Calculated properties

compound & space group & case & method & calculated band gap [eV] & measured \\
\hline
α-LiAlO2 & #166 & +2.4% biaxial strain parallel to (0001) & GW (G₀W₀@PBE) & 8.47 & - \\
ScTlS2 & P63/mmc & +2.4% biaxial strain in the (10-10) plane & HSE & 1.41 & unstrained ScTlS2 (P63/mmc): band gap = 1.51 eV (optical) \\
Br3 Cr1 & - & atomically thin sheet, both in-plane lattice constants changed by +1.5% & HSE & 2.89 & - \\
Ga1 In2 Lu1 O6 & #146 & - & vdW-DF & 1.59 & - \\
Cd3 Hg1 Te6 Zn2 & #156 & under an applied pressure of 6 GPa & BLYP & 0.67 & - \\
Pb4SnSe5 & R-3m & +1% biaxial strain in the (0001) plane, other dimensions held & GGA-PBEsol & 0.00 & - \\
Ba2ZrTiO6 & P4/mmm & - & r²SCAN & 2.70 & Ba2ZrTiO6 (alloy, Pm-3m): band gap = 3.3 eV (diffuse reflectance) \\
Ga1 N1 & - & atomically thin sheet & HSE06@PBE & 3.59 & - \\
galena (PbS) & Fm-3m & started as Pmmn & r²SCAN+rVV10 & 0.59 & band gap = 0.41 eV (bulk) \\
fluorite-type BaCl2 & - & - & GW (G₀W₀@PBE) & 7.68 & - \\
Al2 Ga1 In1 O6 & #146 & - & HSE06@PBE & 4.76 & - \\
β-SiC & - & - & PBE0 & 3.06 & band gap = 2.3 eV (3C, indirect) \\